Computed values

| Crystal | Symmetry | System | Theory | Remark | Atomic volume [Å³/atom] | measured |
|---|---|---|---|---|---|---|
| AlCu | R-3m, rhombohedral | - | EAM (force field) | - | 13.0 | AlCu (C2/m): volume = 14.03 Å³/atom (diffraction) |
| Cu2InAlO4 | C2/m | -1% uniaxial strain along [100] | DFT-PBEsol | - | 11.7 | - |
| platinum(IV) sulfide | Fd-3m, cubic | - | PET-OMat-S (machine-learned potential) | - | 21.5 | PtS2 (P-3m1): volume = 18.26 Å³/atom (diffraction) |
| MnFe4 | I4/mmm, tetragonal | - | CHGNet 0.3.0 (machine-learned potential) | - | 10.7 | - |
| hexagonal nickel(II) selenide | - | - | PET-OMat-S (machine-learned potential) | - | 15.4 | volume = 15.51 Å³/atom (diffraction) |
| ZrTiN | Cmmm, orthorhombic | - | PET-OMAD-S (machine-learned potential) | - | 13.8 | - |
| cobalt aluminide | P63/mmc, hexagonal | no spin | DFT-PBEsol | - | 11.9 | - |
| yttrium niobate | Cmmm, orthorhombic | at 3 GPa | DFT-r2SCAN | - | 13.0 | YNbO4 (C2/c) at ambient pressure: volume = 12.36 Å³/atom (diffraction) |
| rock-salt HfC | Fm-3m | +2% biaxial strain in the (001) plane | DFT-r2SCAN | - | 12.8 | - |
| ordered Al0.75In0.25P | P-43m, cubic | - | SevenNet-l3i5 (machine-learned potential) | - | 22.1 | - |
| In2Al5BN8 | P3m1, trigonal | at 4.5 GPa | DFT-PBE | - | 11.1 | - |
| La2NiSiO6 | P4/mmm, tetragonal | - | DFT-PBEsol | not the ground state | 10.8 | - |
| GaAl2B3N6 | P3m1, trigonal | - | LAK | - | 8.5 | - |
| ordered InP0.375As0.625 | Pm, monoclinic | Pm order with 33% unlike pairs | DFT-PBEsol | - | 27.0 | - |
| BiSe3 | R3m, rhombohedral | - | PBE+D4 | - | 25.2 | - |
| SiIn | Pm-3m, cubic | - | DFT-PBE | - | 21.3 | - |
| SbVC2 | R3m, rhombohedral | - | r2SCAN+rVV10 | - | 16.7 | - |
| BST50 | Imm2, orthorhombic | -1.5% biaxial strain in the (001) plane | MACE-MPA-0 (machine-learned potential) | - | 12.6 | - |
| GaAl2B2N5 | R3m, rhombohedral | - | DFT-PBE | - | 9.0 | - |
| InYAl2N4 | P-42m, tetragonal | - | DFT-PBEsol | - | 13.3 | - |
| FePO4 | Cmcm | -1% biaxial strain in the (001) plane | DFT-PBE | - | 11.2 | unstrained FePO4 (P3121): volume = 13.62 Å³/atom (173 K, diffraction) |
| HfZrO4 | P-4m2 | -0.75% biaxial strain in the (001) plane | PET-OMat-S (machine-learned potential) | - | 11.3 | - |
| ordered Zr0.5Ti0.5N | P-6m2, hexagonal | - | DFT-r2SCAN | - | 10.8 | - |
| ZrTi3Si3Ge | Pm, monoclinic | -0.75% biaxial strain in the (001) plane | DFT-PBE | - | 15.9 | - |